DFT results

We ran LDA+SOC on rock-salt BaS [Fm-3m] and found that its theoretical energy band gap is 1.91 eV. When it is measured, the band gap is 3.8 eV (rock salt).
We ran PBEsol on TaV<sub>2</sub>N<sub>3</sub> [P-6m2, no. 187] and found that its theoretical energy band gap is 0.00 eV.
We ran vdW-DF-cx on tetragonal YC<sub>2</sub> and found that its theoretical energy band gap is 0.00 eV. Measurements on it find a band gap of 0 eV (CaC2 type (C11a), body-centred tetragonal, a metal, no gap).
We ran PBEsol on AuCu [P4/mmm, no. 123] (on the lattice of NiCu) and found that its theoretical energy band gap is 0.00 eV.
We ran HSE06@PBE on rock-salt SrO (-3% biaxial strain in the (001) plane) and found that its theoretical energy band gap is 4.89 eV. In experiments on unstrained SrO (rocksalt, Fm-3m), the band gap is 6.1 eV (powder, O K-edge XES and XAS).
We ran LDA on KO<sub>3</sub>Br [R3m, no. 160] and found that its theoretical energy band gap is 3.61 eV.
When SrSb [P-62m, no. 189] is calculated with rSCAN, the theoretical energy band gap is 0.00 eV.
When ordered Sc<sub>0.75</sub>Ga<sub>0.25</sub>N [Cm, no. 8] is calculated with HSE06, the theoretical energy band gap is 2.43 eV.
When hexagonal Ag<sub>2</sub>O is calculated with PBE, the theoretical energy band gap is 0.00 eV. In experiments on Ag2O (Pn-3m), the band gap is 1.2 eV.
We ran GW (G0W0@PBEsol) on AlPO<sub>4</sub> [I-4, no. 82] (at 8 GPa) and found that its theoretical energy band gap is 9.36 eV. Measurements on AlPO4 (phase not stated) at ambient pressure find an optical gap of 8.1 eV.
When ordered Zn<sub>0.75</sub>Cd<sub>0.25</sub>O [Pm-3m, no. 221] is calculated with PBE, the theoretical energy band gap is 0.00 eV. When Zn0.75Cd0.25O (alloy, P63mc) is measured, the band gap is 2.46 eV (film, near-band-edge luminescence).
We ran HSE06 on ordered Zn<sub>0.5</sub>Hg<sub>0.5</sub>Se [P-4m2, no. 115] and found that its theoretical energy band gap is 0.97 eV.